First-principles data

monoclinic GdCd4O(BO3)3 (space group Cm) by optB86b-vdW -> spin contribution to the Gd magnetic moment 6.78 μB
orthorhombic cesium copper iodide (Cs3Cu2I5) (space group Pnma) by vdW-DF2 -> calculated lowest direct bandgap 2.10 eV [experiment: band gap = 3.8 eV (single crystal)]
rhombohedral vanadium chloride (VCl3) (space group R-3) by optB86b-vdW -> spin contribution to the V magnetic moment 1.70 μB
monoclinic strontium aluminum oxide (SrAl2O4) (space group P2_1) by revPBE -> V/N 14.5 Å^3/atom [experiment: volume = 13.71 Å³/atom (diffraction)]
hexagonal lutetium manganese oxide (LuMnO3) (space group P6_3cm) by revPBE -> calculated lowest direct bandgap 0.60 eV [experiment: LuMnO3 (P63cm): smallest direct gap = 1.5 eV (film, direct Tauc plot)]
Ni2MnGa (space group Fm-3m) by HSEsol -> spin contribution to the Ni magnetic moment 0.98 μB, spin contribution to the Mn magnetic moment 4.00 μB [experiment: ordered moment = 0.24 μB (L2_1, for Ni, extrapolated to 0 K by fit, polarised neutron scattering), ordered moment = 3.84 μB (L2_1 austenite, for Mn, neutron diffraction)]
Ag (space group Fm-3m) by r2SCAN+D3 -> C33 136 GPa, C44 51.0 GPa, C66 51.0 GPa [experiment: C44 = 46 GPa (single crystal, 300 K)]
AuCu3-type YbIn3 by vdW-DF2 -> longitudinal sound speed 2.39 km s⁻¹, transverse speed of sound 1.28 km s⁻¹, θ_Debye 138 K
tetragonal Ba2Cu3O4Cl2 (space group I4/mmm) by PBE0 -> formation enthalpy -1.70 eV/atom
trigonal Rb3Sb2Br9 (space group P-3m1) by r2SCAN+rVV10 -> formation enthalpy -1.27 eV/atom
CaIrO3 (space group Cmcm) by revPBE -> formation enthalpy -1.51 eV/atom
trigonal rubidium iron molybdenum oxide (RbFeMo2O8) (space group P-3m1) by vdW-DF-cx -> V/N 17.4 Å^3/atom
rhombohedral La-Ir compound LaIr3 (space group R-3m) by MS2 -> lattice constant a 5.341 Å, length of lattice vector c 26.345 Å [experiment: a = 5.32, c = 26.34 Å (rhombohedral PuNi3 type, hexagonal setting, diffraction)]
chalcopyrite ZnSnAs2, structure relaxed with r2SCAN+rVV10 by r2SCAN+rVV10 with independent particles and r2SCAN+rVV10's gap (remark: at long wavelengths) -> real part of the refractive index 3.75, double refraction 0.0322
monoclinic calcium vanadium oxide (CaV2O6) (space group C2/m) by PBE+U (remark: it relaxed far from the starting structure) -> lattice constant a 10.852 Å, b 3.666 Å, length of lattice vector c 7.217 Å, lattice angle β 100.64 ° [experiment: a = 10.063, b = 3.674, c = 7.04 Å (powder, synchrotron X-ray diffraction, on the paper's own axes)]
half-Heusler TiCoSb by PBE -> C33 260 GPa, C44 68.3 GPa, C66 68.3 GPa